Simulation summary

Calculations on Zr3InN in Pm-3m with DFT-r2SCAN yield a volume per atom of 18.3 Å³ per atom.
With a learned potential, on slabs that it relaxed and DFT didn't, we obtain for Hf5Al3N in P63/mcm an area-weighted surface energy of the Wulff shape (MLIP-relaxed slabs, no DFT relaxation) of 2.15 J m-2, an area fraction of the dominant facet family in the Wulff shape (MLIP-relaxed slabs, no DFT relaxation) of 31.3 %, a flatness of the Wulff construction from slabs optimized with a machine-learned interatomic potential and not with DFT of 1.01, an equilibrium morphology elongation (slabs optimised with an ML potential, not with DFT) of 1 and a sphericity Ψ of the Wulff construction from slabs optimized with a machine-learned interatomic potential and not with DFT of 0.97.
With DFT-r2SCAN, we obtain for the (001) surface of LiSrBS3 in Pnma an ionisation energy of 5.63 eV.
With DFT-r2SCAN, we obtain for hexagonal Ni3N(20-21) surface in P6322 (treated as non-magnetic) a workfunction of 4.67 eV.
With DFT-r2SCAN, we obtain for hexagonal Zr2TaB6 in P6/mmm (face: (0 0 1)) a surface energy of the most stable (001) termination of 3.29 J m-2.
With r²SCAN+U, we obtain for monoclinic CuV5O12 in C2 a ΔV/V0 on Li insertion of -0.3 %, a V_avg for Li intercalation of 2.73 V, an energy above the convex hull of competing phases when fully loaded with lithium of 57 meV per atom, a lithium atoms accommodated per host formula unit of 1 and an average binding energy of interstitial Li of 2.73 eV.
With DFT-r2SCAN, we obtain for orthorhombic Na2MgTe2 in Ibam a net magnetic moment μ of 0.00 Bohr magnetons per atom.
With r²SCAN+rVV10, we obtain for the (010) surface of AgSbSe2 in Pnma (remark: perhaps lowered by a distortion) a γ_surf of 0.36 J m-2.
Calculations on tetragonal ordered Sr4Ga0.5Al5.5O12Se in P-4 with DFT-r2SCAN yield a net magnetic moment μ of 0.00 Bohr magnetons per atom.
With r²SCAN+rVV10, we obtain for MnTi3Se8 in R-3m a net magnetic moment μ of 0.26 Bohr magnetons per atom.
With DFT-r2SCAN, we obtain for hexagonal close-packed Ru a volume per atom of 13.5 Å³ per atom. Experiment gives Ru (P63/mmc) a volume of 13.57 Å³/atom (diffraction).
With r²SCAN+U, we obtain for the (101) surface of BiNiO(AsO4) in P21/c an ionisation energy of 7.20 eV.
With r²SCANh, we obtain for In31GaN32 in Pm-3m a calculated density of 8.55 g/cm^3 and an E_compound − E_competing phases of 191 meV per atom.
Calculations on monoclinic Mg2Zr3O8 in C2/m with DFT-r2SCAN yield a net magnetic moment μ of 0.00 Bohr magnetons per atom.
Calculations on Heusler Co2NbGa(110) surface with DFT-r2SCAN yield an E_ads(H) from r2SCAN of -1.02 eV, an E_ads of OH (r2SCAN) of -1.733 eV and a r2SCAN adsorption energy of H relative to that of OH of 0.71 eV.
With r²SCAN+rVV10, we obtain for cubic MgGe64 in P-43m a formation energy per atom of 0.04 eV atom⁻¹.
With DFT-r2SCAN, we obtain for orthorhombic ScGe in Pnma an elastic shear modulus of 69 GPa and a Young's modulus E of 167 GPa.
With DFT-r2SCAN, we obtain for cubic WZn3 in Pm-3m a volume per atom of 13.9 Å³ per atom.
With HSE06, as a correction to r²SCAN+rVV10, we obtain for a (010)-oriented surface of orthorhombic GdO(NO3) in Aem2 an ionization energy (HSE06) of 8.56 eV and an electron affinity χ calculated with HSE06 of 3.85 eV.
Calculations on orthorhombic BaAgIn4(112) surface in Cmcm with DFT-r2SCAN yield a γ_surf of 0.56 J m-2.
With DFT-r2SCAN, we obtain for monoclinic CrFeAs4(011) surface in P2/m a r2SCAN molecular adsorption energy of NH3 of -1.12 eV.
Calculations on Hf6C5O in C2/m with DFT-r2SCAN yield a volume per atom of 12.4 Å³ per atom.
With r²SCAN+rVV10, we obtain for the (001) surface of scheelite-type SrMoO4 in I41/a an ionisation energy of 7.38 eV.
Calculations on Gd2Zr2O7 in Fd-3m with DFT-HSE06 yield a calculated smallest direct gap of 4.71 eV and a calculated Eg (with SOC) of 4.59 eV.